spinel zinc indium sulfide, temperature: 900, bands: hse06, carriers: holes, doping: 19
functional: strained cells' levels (r2SCAN, without spin-orbit coupling)
hole deformation potential Ξh: 1.1 eV

Mg30NbO32V (P4/mmm)
functional: r2SCAN+U
highest magnetic moment on any atom: 2.23 μ_B
net magnetization: 0.00 T
energy gain of the FM state over the most stable alternative spin configuration: -4 meV per magnetic atom

Au4Y3Zn2 (Imm2)
functional: r2SCAN
calculated energy band gap: 0.00 eV

Ag2CdIn (Pmm2)
functional: r2SCAN
net spin moment: 0.00 μB/atom

GeO6SrTe (P312)
functional: HSE06
calculated direct band gap: 5.43 eV
density ρ: 5.25 g/cm³
formation energy with respect to competing phases: -64 meV/atom

lanthanum monogermanide (Cmcm)
functional: r2SCAN
net spin moment: 0.00 μB/atom

FNaO4SZn (C2/c)
functional: Boltzmann equation in r2SCAN
mean fractional phonon linewidth at T = 300 K from r²SCAN Boltzmann transport calculations: 20.75 %

Fe7Ni3 (P4/mmm), (100) facet
functional: r2SCAN
surface energy σ: 2.55 J/m²

Ca3Zn (Cmcm), wavelength: 555, thickness: 10
functional: PBEsol
CIELAB b*: 5
chroma C*: 5
total solar absorptance of a smooth, flat surface: 27 %
T_vis (daylight, 10 nm thick film): 56.2 %
energy width of the hyperbolic regime: 0.00 eV
reflectance contrast between polarisations at 555 nm: 10 points

ITaTe4 (P-1)
functional: r2SCAN+rVV10
atomic volume: 32.7 Å^3/atom

ScMo2O6 (P21/c), (010) surface
functional: r2SCAN
electron work function: 5.46 eV

AsPSiZn (Cc), (20-1) facet
functional: r2SCAN+rVV10
surface energy σ: 1.02 J/m²

Co4Ti3Zn (R-3m)
functional: r2SCAN
Fermi velocity (RMS average): 4.02 10⁵ m/s
a-axis plasma energy ħω_p: 3.28 eV
ωp (E ∥ b): 3.28 eV
ωp (E ∥ c): 3.25 eV

α-magnesium pyrovanadate (P21/c)
functional: the Bethe-Salpeter equation (on r2SCAN's bands, from G0W0's gap)
calculated first bright exciton energy (based on the G0W0 gap): 3.93 eV

CuPt-ordered In0.5Ga0.5P, gap: HSE06, wavelength: 589, thickness: 500
functional: an independent-particle absorption spectrum (r2SCAN, shifted to HSE06's gap)
calculated energy of the absorption threshold above the fundamental gap: 0.21 eV
n(589 nm): 3.30
Δn(589 nm): 0.062

Na5AgI4 (I4/mmm)
functional: perturbation theory (r2SCAN)
high-frequency dielectric constant used as input to AMSET: 4.1

CsPb12 (R-3)
functional: r2SCAN
net spin moment: 0.00 μB/atom

MnAu5 (Pmmn)
functional: r2SCAN
atomic volume: 17.2 Å^3/atom

ordered GaTe0.25Se0.75 (P63mc)
functional: strained cells' levels (r2SCAN, without spin-orbit coupling)
deformation potential Ξ of the conduction band: 5.2 eV

HfN5Zr5 (C2/m)
functional: r2SCAN
r2SCAN electron-phonon resistivity at 300 K in the lowest-resistivity direction: 31.01 μΩ cm

B2 terbium antimonide
functional: r2SCAN
atomic volume: 27.4 Å^3/atom
measured: TbSb (Fm-3m): volume = 29.36 Å³/atom (diffraction)

boron carbide (Cm)
functional: r2SCAN+rVV10
incompressibility: 248 GPa
measured: B4C (R-3m): bulk modulus = 234.9 GPa (ceramic, 298 K, ultrasonic)

La2ZnRhO6 (P21/c), (10-1) surface
functional: r2SCAN
surface energy σ: 1.35 J/m²

InGeSe3 (P-31m), (0001) surface
functional: r2SCAN+rVV10
surface energy σ: 0.14 J/m²